Calculated properties

Compound  Method  V/N [Å^3/atom]  observed
pyrite-type MnSe2  PBE+U  23  volume 22.02 Å³/atom (diffraction)